compound & symmetry & functional & volume [Å³ per atom] & lab value \\
\hline
Te (tellurium) & Cmmm, no. 65 & PET-OMAD-S (machine-learned potential) & 31.1 & Te (P3121): volume = 33.94 Å³/atom (diffraction) \\